DFT results

FePdP (P4/nmm, tetragonal) by SevenNet-l3i5 (machine-learned potential) -> average volume per atom 12 Å³ per atom
PdAuSn₂ (P-3m1, trigonal) by MACE-MPA-0 (machine-learned potential) -> average volume per atom 22 Å³ per atom
In₂GeS (I-42d, tetragonal) by OFR2 -> average volume per atom 27 Å³ per atom
LiAlO2 (I41/amd) by SCAN+rVV10 -> average volume per atom 8 Å³ per atom; vs lab value: LiAlO2 (P41212): volume = 10.43 Å³/atom (345 K, diffraction)
CsK₂InCl₆ (R3, rhombohedral), +2% biaxial strain in the (0001) plane by PET-MAD-S 1.6+D3(BJ) (machine-learned potential) -> average volume per atom 34 Å³ per atom
Ga₃B₂P₃Sb₂ (R3m, rhombohedral), +0.5% biaxial strain in the (0001) plane by PET-OMAD-S (machine-learned potential) -> average volume per atom 19 Å³ per atom
Mg₄NiGa (I422, tetragonal) by PBEsol -> average volume per atom 18 Å³ per atom
GaAl2InPAs3 (Pm) by MS2 -> average volume per atom 24 Å³ per atom
RuCoPbO₆ (P312, trigonal), at 8 GPa by HSE06 -> average volume per atom 11 Å³ per atom
ZnCdHgO3 (P1) by HSE06 -> average volume per atom 15 Å³ per atom
CuSi₂P₃ (Imm2, orthorhombic), at 12 GPa by PBEsol+D3(BJ) -> average volume per atom 16 Å³ per atom
Li2Ca2PAs (P-6m2) by r2SCAN -> average volume per atom 20 Å³ per atom